Formula & Symmetry & System & expt. & Theory & Calculated bandgap energy [eV] \\
\hline
rhombohedral ZnSnCl$_6$ & R$\bar{3}$, #148 & under biaxial strain of +3% in the (0001) plane, other dimensions fixed & - & DSH & 4.01 \\
delafossite LaCuO$_2$ & R$\bar{3}$m, #166 & (11$\bar{2}$0) in-plane biaxial strain of -3% & - & HSE06 & 3.63 \\
rhombohedral PbPtF$_6$ & R$\bar{3}$m, #166 & - & - & HSE06 & 3.74 \\
rhombohedral V$_3$PO$_7$ & R3m, #160 & magnetic configuration: parallel & - & LDA+U & 1.30 \\
chalcostibite CuSbS2 & Pnma & -3.6% uniaxial strain along [010], other dimensions held & CuSbS2 (Pnma): optical gap 1.5 eV (surface oxidised to antimony oxide, optical measurements) & M06-2X & 4.29 \\
orthorhombic Ti$_2$CrCoPt$_2$Al$_2$ & Pmmm, #47 & - & - & PBEsol & 0.00 \\
tetragonal Ti$_3$Mo$_2$Al & P4/mmm, #123 & external pressure of 8 GPa & - & r²SCAN+SOC & 0.00 \\
orthorhombic URe$_2$ & - & under biaxial strain of +3% in the (001) plane, other dimensions fixed & - & HSE12s & 0.00 \\
rhombohedral Cd$_5$Mg$_3$Se$_6$Te$_2$ & R3m, #160 & - & - & HSE06 & 1.05 \\
tetragonal Y$_5$NiSe$_4$ & I4/m, #87 & - & - & r²SCAN+rVV10 & 0.00 \\
hexagonal BaHOBr & P6$_3$mc, #186 & - & - & HSE12 & 6.24 \\
Ni3N & P6322 & +3% biaxial strain in the (10-10) plane & - & r2SCAN & 0.00 \\
rhombohedral CaTl$_2$Se$_2$O$_8$ & R$\bar{3}$m, #166 & same cell size and shape as SrTl$_2$Se$_2$O$_8$ & - & HISS+SOC & 5.57 \\
SrRuO3 & P63/mmc & - & SrRuO3 (Pnma): band gap 0 eV (a metal, no gap) & BEEF-vdW & 0.00 \\
triclinic BiTe$_2$Br$_4$ & P$\bar{1}$, #2 & - & - & MN12-SX & 1.58 \\
monoclinic ZrMoWO$_8$ & Cm, #8 & external pressure of 3 GPa & - & HSE12s & 4.66 \\
tetragonal WNb$_5$Al$_2$ & P$\bar{4}$m2, #115 & - & - & HSE06 & 0.00 \\
orthorhombic CCl$_2$F$_3$I & Cmce, #64 & - & - & SOGGA11-X & 5.32 \\
tetragonal CsRbF$_4$ & I4$_1$/amd, #141 & - & - & HSE06 & 0.77 \\
triclinic C$_6$H$_{11}$NSe$_5$ & P1, #1 & - & - & TPSSh & 2.28 \\
tetragonal Mg$_2$Ti$_2$Ir$_2$InAl & P$\bar{4}$m2, #115 & (001) in-plane biaxial strain of +0.5% & - & GW (G0W0@PBEsol) & 1.07 \\
tetragonal PtNi$_2$Ge & I$\bar{4}$m2, #119 & - & - & MS-PBEl & 0.00 \\
tetragonal BaSr$_3$Zr$_4$O$_{12}$ & P$\bar{4}$2m, #111 & (001) in-plane biaxial strain of +0.5% & - & r2SCAN & 4.05 \\
cubic tricopper silicide & Fm$\bar{3}$m, #225 & same cell size and shape as Fe$_3$Si & - & r²SCAN+SOC & 0.00 \\